DFT results

Formula, Symmetry, System, Functional, Remark, Result, experiment
thortveitite-type Sc2Si2O7, -, "+3% biaxial strain in the (001) plane, other dimensions held", PBEsol, -, calculated bandgap energy 3.95 eV, -
tetragonal Ti2Ru4RhAl3, P4mm, -, PET-OMat-S (machine-learned potential), -, Voigt–Reuss–Hill shear modulus 99.56 GPa; VRH Young's modulus 255.6 GPa; C11 339.0 GPa; C12 128.3 GPa; C13 121.0 GPa; C33 352.4 GPa, -
anti-K2NiF4-type Sr4P2O, -, -, PBE+D3, -, volume 26.5 Å3/atom, -
hexagonal-diamond Ge, P6_3/mmc, -, LDA, -, volume 22.3 Å3/atom, "Ge (Fd-3m): volume 22.64 Å³/atom (298 K, diffraction)"
GeSc2Se2Te2, Imm2, +0.5% uniaxial strain along [010], PBEsol, -, lattice constant a 5.592 angstrom; lattice parameter b 5.718 angstrom; lattice parameter c 11.12 angstrom; mass per unit volume 5.377 g/cm³; mean NN distance 2.696 angstrom; d_min(Sc–first shell) 2.605 angstrom, -
trigonal WNbS3Se, P3m1, on the lattice of WVS3Se, rVV10, -, calculated bandgap energy 0.00 eV, -
hexagonal SiO2, P6_222, -0.75% uniaxial strain along [1-100], non-SCC DFTB (tight binding), -, energy relative to the unstrained structure 0.280 meV atom⁻¹; uniaxial stress σ (positive in tension) -0.916 GPa, -
monoclinic Mo4SSe7, Pm, -, HSE06@PBE, -, calculated bandgap energy 1.14 eV, -
tetragonal Ta2Nb2CN3, P4/mmm, -, r2SCAN, -, lattice constant a 4.425 angstrom; lattice parameter c 4.421 angstrom; mass per unit volume 11.54 g/cm³; mean NN distance 2.211 angstrom; d_min(Ta–first shell) 2.211 angstrom; d_max from Ta to its first coordination shell 2.213 angstrom, -
tetragonal YCd4PO4, P4/mmm, +2.4% biaxial strain in the (001) plane, LDA, -, energy relative to the unstrained structure 13.01 meV atom⁻¹; avg. in-plane stress (+ = tension) 5.312 GPa, -
tetragonal Ba2ZrSnO6, P4/mmm, +1.5% biaxial strain in the (100) plane, rigid-ion Morse (force field), -, energy relative to the unstrained structure 6.896 meV atom⁻¹; avg. in-plane stress (+ = tension) 4.929 GPa, -
trigonal CoCuSbP, P3m1, -1% biaxial strain in the (11-20) plane, r2SCAN, -, volume 15.5 Å3/atom, -
hexagonal K5NaSe3, P-62m, -, PBEsol, -, lowest zone-center optical phonon frequency (negative if imaginary) -32.55 cm^-1, -
hexagonal AuAg2In, P-6m2, -, PBEsol+D3(BJ), -, N(E) within ~0.2 eV of E_F 0.234 states/eV per atom, -
monoclinic LaLuF6, P2/m, -, SevenNet-l3i5 (machine-learned potential), -, lowest zone-center optical phonon frequency (negative if imaginary) -72.45 cm^-1, -
monoclinic ScGa2AlN4, Pm, -1% uniaxial strain along [010], PBE, -, energy relative to the unstrained structure 0.949 meV atom⁻¹; uniaxial stress σ (positive in tension) -2.430 GPa, -
rhombohedral Mg5Zn2O7, R-3m, +3% uniaxial strain along [11-20], rigid-ion Morse (force field), -, volume 9.5 Å3/atom, -
layered hexagonal ScN, -, started as wurtzite, MACE-MPA-0 (machine-learned potential), -, Voigt–Reuss–Hill shear modulus 77.98 GPa; VRH Young's modulus 202.5 GPa; E − E_rocksalt 86.09 meV atom⁻¹; Voigt-Reuss-Hill Poisson ratio ν_VRH 0.299; isotropic aggregate V_P 8.616 km s⁻¹; transverse elastic wave velocity in the polycrystal 4.617 km s⁻¹, -
defect chalcopyrite ZnGa2Te4, -, -, LDA, -, effective mass of electrons 0.09 mₑ, -
orthorhombic Na3LiZn2S4, Imm2, at 20 GPa, PBEsol, -, lattice constant a 3.594 angstrom; lattice parameter b 7.745 angstrom; lattice parameter c 10.40 angstrom; mass per unit volume 3.843 g/cm³; mean NN distance 2.295 angstrom; d_min(Na–first shell) 2.400 angstrom, -
MoSTe, P3m1, -, rev-vdW-DF2, -, N(E) within ~0.4 eV of E_F 0.126 states/eV per atom, -
trigonal Mo2S3Se, P-3m1, +1% biaxial strain in the (0001) plane, MACE-MPA-0+D3(BJ) (machine-learned potential), -, volume 18.6 Å3/atom, -
cubic YCd3, Fm-3m, at 3 GPa, r2SCAN, -, N(E) within ~0.2 eV of E_F 0.290 states/eV per atom; mean Fermi speed 9.192 10⁵ m/s, -
InS, -, "sheet, +1.5% uniaxial strain in its plane, at right angles to a shortest lattice vector, other dimensions held", HSE06@PBE, -, EA 4.19 eV, -
monoclinic HfZrSn2S8, Pm, +1% biaxial strain in the (001) plane, HSE06+D3(BJ)-ATM, -, calculated bandgap energy 1.69 eV, -
AlAs, -, +1.5% uniaxial strain along [111], HSE06@PBE, -, calculated smallest valence-to-conduction band gap at the same k-point 2.628 eV, "unstrained AlAs (zincblende, F-43m): smallest direct gap 2.95 eV (300 K)"
trigonal CsLi3O2, P-3m1, -, PBEsol, doubtful, reciprocal of the direction-averaged inverse hole effective mass 4.747 mₑ, -
cubic Li3SrAlTe4, P-43m, -, PBE, -, effective mass of electrons 0.31 mₑ, -
orthorhombic Hf3TiO8, Cmmm, on the lattice of Hf3ZrO8, SevenNet-l3i5 (machine-learned potential), without LO-TO splitting, highest Γ-point phonon frequency 648 cm^-1, -
SrNi2O4, Pnma, -, PBE+U, -, net spin moment 0.29 μB per atom, -
orthorhombic In2TeS, Fmmm, -0.8% uniaxial strain along [001], PBEsol, -, volume 27.6 Å3/atom, -
tetragonal Ca2FeSbO6, P4/mmm, -, PBE, -, calculated bandgap energy 0.00 eV, -